MgZn2O3 (Imm2, #44), at 20 GPa
functional: PBE
volume: 11 Å³/atom

GaAlSb2 (P-4m2)
functional: RPBE
volume: 31 Å³/atom

In4Al2P3As3 (Pmm2), -2% biaxial strain in the (001) plane
functional: PBEsol
volume: 24 Å³/atom

monoclinic In2Ge2O7, +2.4% biaxial strain in the (010) plane
functional: PET-MAD-S 1.6 (machine-learned potential)
volume: 13 Å³/atom
expt.: unstrained In2Ge2O7 (C2/m): volume = 12.73 Å³/atom (300 K, diffraction)